Simulation summary

## cubic perovskite GeTiO₃
vdW-DF-cx results
Poisson's ratio (Hill average): 0.300
longitudinal speed of sound in a polycrystal: 7.981 km/s
transverse speed of sound in a polycrystal: 4.262 km/s
elastic Debye temperature: 629.5 K

## tetragonal Cs₂Pb₂Cl₃Br₃ [No. 99]
DFT-PBEsol results
calculated smallest direct gap: 1.497 eV
experiment: CsPbBr1.5Cl1.5 (alloy, Pnma): band gap 2.6 eV (diffuse reflectance)

## tetragonal ordered Zr₀.₅Hf₀.₅O₂ [No. 88]
HSE06@PBE results
calculated band gap: 6.28 eV

## triclinic Sn₂Sb₂Te₅ [No. 2]
DFT-PBEsol results
volume: 32.2 Å³ per atom

## rhombohedral Ag₄AsF [No. 166]
PET-MAD-S 1.6 (machine-learned potential) results
lowest optical phonon at the zone centre (negative if imaginary): -29.94 cm⁻¹

## VSnS3Se [P3m1]
PBE+D3(BJ) results
lattice constant a: 3.516 Å
lattice constant c: 11.51 Å
density: 4.645 g/cm³
mean distance to the nearest neighbour: 2.500 Å

## monoclinic Ag₂Cu₃AuSn₂ [No. 6]
DFT-PBE results
volume: 17.0 Å³ per atom

## cubic CsMnH₃ [No. 221]
DFT-r2SCAN results
mean electron mass: 0.33 electron masses